Computed values

According to HSEsol, a neutral Nb-site vacancy (next to 6 Mn, 6 Nb and 2 Ru) in orthorhombic Nb6Mn5Ru in Immm (24-site supercell) has a near-Fermi-level density of states (DOS, window half-width ≈ 0.4 eV) of 0.313 states/eV per atom.

At the PBEsol level, P substituting for Se in Ni3Bi2Se2 in I213 (1 in 8) shows a near-Fermi-level density of states (DOS, window half-width ≈ 0.4 eV) of 0.424 states/eV per atom.

At the LDA level, Cu-site Co in tetragonal MoCuAl4 in P4/mmm (sublattice concentration 1/4) shows an energy of substitution of -0.20 eV.

According to r2SCAN, an orthorhombic Zn3SSeTe(100) slab in Imm2 (6.1 Å thick film) has an EA of 3.53 eV.

At the HSE06 level, Mo substituting for Bi (site 2 of 3) in Sc3Bi2Se in C2/m (1 in 12) shows a near-Fermi-level density of states (DOS, window half-width ≈ 0.4 eV) of 0.241 states/eV per atom.

According to PBEsol, the (001) surface of Cr2Al3 in P4132 (12.9 Å film) (remark: doubtful) has a γ_surf of 2.00 J m⁻².

According to rVV10, orthorhombic CaThBr6 in Pmma has a volume per atom of 29.5 Å^3/atom.

According to vdW-DF-cx, tetragonal Au2AgSn in P4/mmm has a near-Fermi-level density of states (DOS, window half-width ≈ 0.4 eV) of 0.299 states/eV per atom.

According to PBEsol, a monoclinic Hf3WC4(010) slab in C2/m (4.8 Å thick film) has a γ_surf of 3.62 J m⁻².

At the HSE06 level, orthorhombic CsKS in Pnma shows a strong-absorption onset (α = 10 μm⁻¹) of 4.303 eV, an optical reflectivity at a wavelength of 589 nm of 10.54 %, an index of refraction n for 589 nm light of 1.961, an extinction coefficient at 589 nm of 0.000, an index of refraction n for 193 nm light of 1.607 and an extinction coefficient at 193 nm of 1.076.

At the TPSS level, tetragonal dichromium carbide (Cr2C) in I4/mcm shows a near-Fermi-level density of states (DOS, window half-width ≈ 0.4 eV) of 0.864 states/eV per atom.

At the HSE06 level, monoclinic CaPdAs2 in P21/m shows a near-Fermi-level density of states (DOS, window half-width ≈ 0.4 eV) of 0.267 states/eV per atom.

At the HSE06 level, H substituting for O in Be2BO3F in R-3c (1 in 18) shows a cell length a of 4.424 angstrom, a cell length c of 25.02 angstrom, a mean shortest interatomic distance from the doping site of 1.200 angstrom and a change in average atomic volume of -0.357 %.

According to SG4, a neutral H interstitial in La2Ru5Si4 in Fmmm (33-atom cell, from the pure elements) (remark: doubtful: it includes the strain energy of another functional's geometry) has an E_form of -0.63 eV.

In the lab, KInTe2 (I4/mcm) shows a volume of 33.53 Å³/atom (diffraction). At the PBEsol level, KInTe2 in I-42d shows a volume per atom of 38.9 Å^3/atom.

According to HSE06, tetragonal Hf3Au4 in I4/mmm has a volume per atom of 18.9 Å^3/atom.

According to r2SCAN+D3(BJ)-ATM+SOC, Ag-site Pt in rhombohedral Ag3NO3Se in R3c (sublattice concentration 1/12) has a calculated max. energy gap near EF of 0.568 eV and a calculated gap between the highest occupied and lowest unoccupied levels of 0.000 eV.

At the rVV10 level, Sb-site Be (site 1 of 3) in delta-Sb2Te (sublattice concentration 1/24) shows an energy of substitution of 1.36 eV.

At the rVV10 level, WMo2S4Te2 in Cm shows a ΔEf of -0.66 eV per atom.

At the LDA level, Mg-site Cd in tetragonal MgRh2Pt in P4/mmm (sublattice concentration 1/8) (remark: doubtful: it includes the strain energy of another functional's geometry) shows an energy of substitution of 1.43 eV.

At the r2SCAN level, neutral Co on the Mo site in orthorhombic TaMoCo5Al in Amm2 (32-atom cell, chemical potentials of the pure elements) (remark: doubtful: the cells may be in different spin or electronic states, so their differences needn't come from the stated change) shows an E_form of -1.00 eV.

At the r2SCAN level, orthorhombic SrPtAl3 in Fmm2 shows a θD from elastic constants of 320.9 K.

At the PBEsol level, a (11-20) film of Y2AsSb (about 8 Å thick (on the ordered crystal's own axes)) shows a near-Fermi-level density of states (DOS, window half-width ≈ 0.2 eV) of 0.150 states/eV per atom.

According to HSEsol, ScMnRuSi2 in I-4m2 has a near-Fermi-level density of states (DOS, window half-width ≈ 0.2 eV) of 0.266 states/eV per atom, a spin polarisation in the vicinity of the Fermi level of 15.36 % and a largest atomic spin magnetic moment of 3.482 Bohr magnetons.